DFT results

At the MEAM (force field) level, wurtzite AlN (P63mc) (-0.75% uniaxial strain along [11-20]) shows a mean atomic volume of 10.4 Å³/atom. As measured, unstrained AlN (P63mc) has a volume of 10.43 Å³/atom (diffraction).
At the MACE-MPA-0 (machine-learned potential) level, rock-salt KBr (Fm-3m, cubic) (at 2 gigapascals) shows a mean atomic volume of 33.7 Å³/atom. As measured, KBr (Fm-3m) at ambient pressure has a volume of 35.94 Å³/atom (diffraction).